DFT results

Formula, Space group, Case, Functional, Result, observed
ordered PbZr0.5Ti0.5O3, #146, -, HSE, theoretical energy gap 3.75 eV, -
Be6Ti5N9, #166, -, r²SCAN, enthalpy of formation -1.53 eV atom⁻¹, -
cubic perovskite strontium titanium oxide, -, -, r2SCANh, theoretical smallest direct gap 3.47 eV; volumetric mass density 5.15 g/cm³; E_compound − E_competing phases -48 meV atom⁻¹, "smallest direct gap 3.85 eV (spectroscopic ellipsometry at room temperature), density 5.13 g/cm³ (synthetic)"
Cs2HfTe3, #15, -, GGA-PBE, volumetric mass density 4.91 g/cm³; atomisation energy per atom 3.55 eV atom⁻¹, -
CsRbCl, R3m, -, r2SCAN+rVV10, net magnetization 0.00 μB/atom, -
BaZn2In2N4, #12, -, r²SCAN, average volume per atom 14.8 Å³/atom, -
SbBO3, #5, -, GGA-PBE, average volume per atom 19.1 Å³/atom, -
Sr2FeO2(BO3), #113, -, r2SCAN+U, average volume per atom 12.6 Å³/atom, -
Ag3TaS4, Pmn21, -, r2SCAN+rVV10, enthalpy of formation -0.54 eV atom⁻¹, -
RuIrF6, #148, -, r²SCAN, B0 60 GPa, -
V2SBrCl, P-3m1, -, r2SCAN+rVV10, volumetric mass density 4.08 g/cm³; E_compound − E_competing phases 59 meV atom⁻¹; atomisation energy per atom 4.54 eV atom⁻¹, -
CaCoO3, Fddd, -, "a learned potential, on a structure that the potential relaxed and DFT didn't", "V_MLIP (MLIP-relaxed geometry, not DFT-relaxed) 11.95 Å³/atom; MLFF formation energy E_form of the MLFF-optimised structure without DFT re-optimisation -1.920 eV atom⁻¹; ML-potential decomposition energy (negative if stable, structure relaxed by the potential and not by DFT) 137 meV atom⁻¹", -
PbO, P-1, -, r2SCAN+rVV10, net magnetization 0.00 μB/atom, -
Bi3SbI2Br2, #8, -, r2SCAN+rVV10, enthalpy of formation -0.43 eV atom⁻¹, -
LiSrYF6, #143, -, r²SCAN, volumetric mass density 4.46 g/cm³; E_compound − E_competing phases 55 meV atom⁻¹; atomisation energy per atom 5.49 eV atom⁻¹, -
tetrasodium silicate, #137, -, r²SCAN, enthalpy of formation -2.24 eV atom⁻¹, "Na4SiO4 (P-1): formation enthalpy -490.3 kcal/mol (single crystal, 298 K)"
KMnO2, #12, -, GGA-PBEsol, maximum atomic magnetic moment μ_max 3.01 μ_B; saturation magnetic polarisation Js 0.00 T; FM stabilisation energy against the most favourable competing order -120 meV per magnetic atom, -
Zr3N3ICl3, #12, -, r2SCAN+rVV10, volumetric mass density 4.08 g/cm³; E_compound − E_competing phases 34 meV atom⁻¹; atomisation energy per atom 5.71 eV atom⁻¹, -
Hf3GaC, #221, -, GGA-PBE, volumetric mass density 11.62 g/cm³; atomisation energy per atom 6.41 eV atom⁻¹; density of states at the Fermi level 0.45 per eV per atom, -
BiCdO2Br, #107, -, optB86b-vdW, enthalpy of formation -1.17 eV atom⁻¹, -
Eu3Al2P4, #15, "U: 5, valence: 2", "r2SCAN+U, with Eu²⁺ and U = 5 eV", position of the highest occupied 4f level (r2SCAN+U) -1.1 eV; lowest empty 4f level in r2SCAN+U 9.0 eV, -
CsRbO, #216, -, r²SCAN, volumetric mass density 4.60 g/cm³; E_compound − E_competing phases 44 meV atom⁻¹; atomisation energy per atom 2.47 eV atom⁻¹, -
dirubidium peroxide, #71, "gap: G0W0, wavelength: 589, thickness: 500", "r2SCAN+rVV10 with independent particles and G0W0's gap, at long wavelengths", static refractive index in the independent-particle approximation 1.58; long-wavelength birefringence in the independent-particle approximation 0.110, -
BaMg2N2, #164, -, HSE, theoretical energy gap 1.94 eV, -
NaLiFe2Se4, I-4, -, r2SCAN+rVV10, volumetric mass density 3.89 g/cm³; atomisation energy per atom 3.66 eV atom⁻¹, -
LuTaO4, P21212, -, HSE, theoretical energy gap 4.87 eV, -
LaMoN3, #161, -, r²SCAN, volumetric mass density 7.00 g/cm³; atomisation energy per atom 5.88 eV atom⁻¹, -
Li2FeO3, #43, -, r2SCAN+U, enthalpy of formation -1.86 eV atom⁻¹, -
V7O12, #2, -, r2SCAN+U, theoretical smallest direct gap 0.13 eV, -
LiFe4S5, #13, -, r²SCAN, volumetric mass density 3.26 g/cm³; atomisation energy per atom 4.18 eV atom⁻¹, -
RbK2BO3, Pmmn, -, r²SCAN, enthalpy of formation -1.84 eV atom⁻¹, -
LaCoTeO6, #163, -, GGA-PBE, average volume per atom 13.3 Å³/atom, -